First-principles data

We ran hybrid DFT (HSE06) on PbFCl-type samarium oxychloride (+0.8% isotropic strain within the (110) plane) and found that its maximum atom-resolved spin moment is 4.888 μ_B. We ran r²SCAN+rVV10 on orthorhombic Hf3O8Zr (Pmm2, orthorhombic) (+3% isotropic strain within the (010) plane) (remark: doubtful) and found that its average electron effective mass is 1.14 m0. When InAlP2 (P-4m2) is calculated with PET-MAD-S 1.6 (machine-learned potential) (remark: without LO-TO splitting), the maximum zone-center phonon frequency (no LO-TO splitting) is 407 cm⁻¹. We ran WC on rock-salt barium sulfide (Fm-3m, cubic) and found that its computed direct gap Eg,dir is 2.095 eV. Experimentally, it has a smallest direct gap of 3.94 eV (NaCl structure, 2 K, at X). When HfIn (Pm-3m) is calculated with DFT (PBEsol), the mean atomic volume is 21.2 Å^3/atom. When orthorhombic MgO2Zn (Pmc21, orthorhombic) is calculated with rigid-ion Morse (force field), the mean atomic volume is 11.8 Å^3/atom. We ran SCAN on tetragonal O4SiSn (I-4, tetragonal) and found that its average electron effective mass is 0.60 m0. We ran PET-OMAD-S (machine-learned potential) on tetragonal Ge9Si (I-4m2, tetragonal) (shear strain of +0.75% between the [100] and [001] directions) and found that its lowest zone-center optical phonon frequency (negative if imaginary) is 60.27 cm⁻¹. We ran PET-OMAD-S (machine-learned potential) on orthorhombic Ge2PbSn (Pmm2, orthorhombic) (-2.4% isotropic strain within the (100) plane) and found that its mean atomic volume is 29.3 Å^3/atom. When cubic CsNaSe (F-43m, cubic) is calculated with PBE+D3(BJ)+SOC, the mean atomic volume is 38.0 Å^3/atom. When CsNaSe (P4/nmm) is measured, the volume is 33.56 Å³/atom (diffraction). When O3-NaCoO2 (R-3m) is calculated with DFT (PBE), the unit-cell edge length a is 2.933 Å, the c-axis lattice parameter is 15.60 Å, the ρ_calc is 4.883 g/cm^3, the mean nearest-neighbor separation is 2.053 Å and the shortest Co–X distance (X any atom) is 1.957 Å. Experimentally, NaCoO2 (R-3m) has a = 2.886, c = 15.587 Å (O3-type layered, 300 K, hexagonal setting, synchrotron powder XRD). When trigonal CSSc2 (P3m1, trigonal) is calculated with DFT-LDA, the mean atomic volume is 18.8 Å^3/atom.